Simulation summary

Formula & Space group & Case & expt. & Method & Atomic volume [Å³ per atom] \\
\hline
Al$_{4}$PAs$_{3}$ & Pmm2 & - & - & r²SCAN & 22 \\
GaScN$_{2}$ & R$\bar{3}$m & - & - & PBE & 11 \\
Mn$_{6}$BaNa$_{2}$O$_{14}$ & C2 & - & - & PBE+U & 13 \\
MoTiNbN$_{3}$ & Amm2 & +1.6% biaxial strain in the (001) plane & - & optB88-vdW & 11 \\
Ni (nickel) & - & - & volume 10.94 Å³/atom (diffraction) & PBE & 11 \\
AlScN$_{2}$ & C2/m & +3% biaxial strain in the (001) plane & - & LDA & 10 \\
Ni$_{2}$TiCoGe$_{4}$ & Pm & +2% biaxial strain in the (100) plane & - & PET-OMAD-S (machine-learned potential) & 14 \\
Ga$_{3}$InN$_{3}$As & P3m1 & - & - & GFN1-xTB (tight binding) & 16 \\
Ge$_{3}$Si$_{5}$ & Cm & - & - & PET-OMat-S (machine-learned potential) & 23 \\
PdCo$_{3}$ & P$\bar{3}$m1 & +3% uniaxial strain along [0001] & - & PET-OMat-S (machine-learned potential) & 12 \\
ZrHf$_{3}$S$_{6}$Se$_{2}$ & Pm & +1.5% biaxial strain in the (001) plane & - & PBE+D3(BJ) & 23 \\
defect chalcopyrite mercury gallium sulfide & I$\bar{4}$ & +2% uniaxial strain along [001] & unstrained HgGa2S4 (I-4): volume 22.21 Å³/atom (diffraction) & CHGNet 0.3.0 (machine-learned potential) & 24 \\